Simulation summary

AlB2-type TiB2 [P6/mmm], +2% biaxial strain in the (0001) plane; WC; electronic density of states near the Fermi level (within about 0.2 eV): 0.126 states/eV per atom
tetragonal TiNbCN [I4<sub>1</sub>md]; DFT (PBEsol); electronic density of states near the Fermi level (within about 0.2 eV): 0.343 states/eV per atom; Hill-averaged shear modulus G<sub>H</sub>: 204.0 GPa; Young's modulus (Voigt–Reuss–Hill average): 499.4 GPa; C<sub>11</sub>: 678.0 GPa; C<sub>12</sub>: 128.3 GPa; C<sub>13</sub>: 122.7 GPa; vs lab value: TiNbCN (alloy, Fm-3m): Young's modulus = 460 GPa (sound velocity)
Pt2Si [I4/mmm], +1% biaxial strain in the (001) plane; DFT (PBE); electronic density of states near the Fermi level (within about 0.2 eV): 0.287 states/eV per atom; mean Fermi velocity ⟨v<sub>F</sub>⟩: 9.181 10⁵ m/s; strain-induced change in total energy: 3.074 meV per atom; mean biaxial stress (tension positive): 2.926 GPa
cubic AgCu<sub>2</sub>Ge [Fm-3m]; DFT (PBEsol); electronic density of states near the Fermi level (within about 0.2 eV): 0.234 states/eV per atom; mean Fermi velocity ⟨v<sub>F</sub>⟩: 9.952 10⁵ m/s; C<sub>11</sub>: 125.2 GPa; C<sub>12</sub>: 125.0 GPa; C<sub>44</sub>: 30.79 GPa